Calculated properties

Compound; Space group; Case; Theory; Mean atomic volume [Å^3/atom]; experiment
rock-salt tantalum carbide; Fm-3m, #225; at 15 GPa; PET-OMAD-S (machine-learned potential); 10.5; TaC (Fm-3m) at ambient pressure: volume = 11.04 Å³/atom (diffraction)
anatase titanium dioxide; -; at 5 GPa; PBEsol; 11.0; TiO2 (I41/amd) at ambient pressure: volume = 11.35 Å³/atom (298 K, diffraction)
orthorhombic MgBe; Pmma, #51; -; PET-OMAD-S (machine-learned potential); 14.6; -
rock-salt SrS; Fm-3m; at 2 GPa; LDA; 25.2; SrS (Fm-3m) at ambient pressure: volume = 27.14 Å³/atom (diffraction)
LaAlO3; P-6m2; -; LDA; 16.0; LaAlO3 (Pm-3m): volume = 11.08 Å³/atom (diffraction)
AlB2-type yttrium diboride; P6/mmm, #191; -; LDA; 11.5; volume = 11.98 Å³/atom (diffraction)
2H-silicon carbide; -; at 2 GPa; GFN1-xTB (tight binding); 11.2; SiC (P63mc) at ambient pressure: volume = 10.34 Å³/atom (diffraction)
tetragonal TiTaWAl5; P4/mmm, #123; -; PBEsol; 15.6; -
tetragonal MoSiC2; P-4m2, #115; -; MACE-MPA-0 (machine-learned potential); 11.6; -
rhombohedral SrHgO2; R-3m, #166; -; r²SCAN; 20.4; SrHgO2 (P3221): volume = 20.14 Å³/atom (diffraction)
ZnO (zinc oxide); -; +1.5% uniaxial strain along [0001]; PBEsol; 11.8; unstrained ZnO (P63mc): volume = 11.80 Å³/atom (diffraction)
gamma-titanium aluminide; -; -; revPBE; 16.5; -
trigonal Al3PSb2; P3m1, #156; -; PET-OMAD-S (machine-learned potential); 26.0; -
trigonal PdTe2 (palladium ditelluride); P-3m1, #164; at 1 GPa; r²SCAN; 24.6; PdTe2 (P-3m1) at ambient pressure: volume = 23.90 Å³/atom (113 K, diffraction)
zinc-blende mercury telluride; -; at 8 GPa; PET-OMAD-S+D3(BJ) (machine-learned potential); 29.5; HgTe (F-43m) at ambient pressure: volume = 33.85 Å³/atom (diffraction)
NaCl-type lithium iodide; -; -; r²SCAN; 26.9; volume = 27.00 Å³/atom (diffraction)
InP (indium phosphide); -; -3% uniaxial strain along [001]; GFN1-xTB (tight binding); 26.5; unstrained InP (F-43m): volume = 25.41 Å³/atom (diffraction)
antifluorite lithium selenide; -; at 4 GPa; r2SCAN+SOC; 16.3; Li2Se (Fm-3m) at ambient pressure: volume = 18.05 Å³/atom (diffraction)
CuAu-ordered InGaP2; -; +1.5% biaxial strain in the (001) plane; PET-OMat-S+D3(BJ) (machine-learned potential); 23.1; -
NaInSe2; R-3m; at 2 GPa; PBEsol; 22.8; NaInSe2 (R-3m) at ambient pressure: volume = 23.79 Å³/atom (diffraction)
argutite (germanium dioxide); -; at 8 GPa; PBEsol; 9.1; GeO2 (P42/mnm) at ambient pressure: volume = 9.21 Å³/atom (diffraction)
TiSe2; Pbcn; -; MACE-MPA-0 (machine-learned potential); 22.4; TiSe2 (P-3m1): volume = 21.60 Å³/atom (diffraction)
tetragonal Ti2TaNbC4; P4/mmm, #123; -; optB88-vdW; 10.7; -
rhombohedral HgMgSe2; R3m, #160; -; PBE; 28.8; -